First-principles data

* C₁₆H₁₆HgN₂O₈S₂ (space group P1̄): r2SCAN+rVV10 volume 10.1 Å³ per atom [experimental value: volume 10.72 Å³/atom (293 K, diffraction)]
* Ba₃Np₂N₆ (space group I4/mmm): r²SCAN volume 18.7 Å³ per atom
* Rb₂FeSnBr₆ (space group Immm): r2SCAN+U+rVV10 volume 33.2 Å³ per atom
* CeMnI₆ (space group P3̄1m): r2SCAN+U+rVV10 volume 40.8 Å³ per atom
* K₃CeU₂S₆ (space group C2/m): r2SCAN+rVV10 volume 27.3 Å³ per atom
* V9O22 (space group P21): r2SCAN+U volume 12.1 Å³ per atom
* ScHfIr (space group Pnma): r²SCAN volume 20.0 Å³ per atom
* MoCoPt₆ (space group C2/m): r²SCAN volume 14.9 Å³ per atom
* CaSc₂In₂ (space group P4/mbm): r²SCAN volume 25.2 Å³ per atom
* YZr₂RhPt₂Zn₃ (space group Amm2): r²SCAN volume 17.9 Å³ per atom
* fcc Fe (space group Fm-3m): r²SCAN volume 12.1 Å³ per atom [experimental value: volume 11.58 Å³/atom (diffraction)]
* Sr₆In₂O (space group Fm3̄m): r²SCAN volume 33.6 Å³ per atom
* K₃ScTe₃ (space group C2/m): r2SCAN+rVV10 volume 40.9 Å³ per atom
* Cs2Pd(SeO3)2 (space group C2/m): r²SCAN volume 21.7 Å³ per atom
* Y₃Cu₂Ga (space group P4/mmm): r²SCAN volume 21.5 Å³ per atom
* Ba2GeBi2 (space group P21/c): r2SCAN+rVV10 volume 37.8 Å³ per atom
* Ba₃AuZn₃ (space group C2/m): r²SCAN volume 31.4 Å³ per atom
* Na₄Ce₃MnS₈ (space group R3̄m): r²SCAN volume 23.3 Å³ per atom
* NaCo₂(SeO₄)₂(OH)·H₂O (space group Cm): r2SCAN+U volume 10.8 Å³ per atom
* SrYMgIn (space group F4̄3m): r²SCAN volume 30.0 Å³ per atom
* Y₄ScAl₂ (space group R3̄m): r²SCAN volume 26.8 Å³ per atom
* VMoP (space group Pnma): r²SCAN volume 13.2 Å³ per atom
* Ba₂Ni₅Ge₃ (space group Ibam): r²SCAN volume 21.7 Å³ per atom
* BaRhPd2In4 (space group R-3m): r²SCAN volume 23.2 Å³ per atom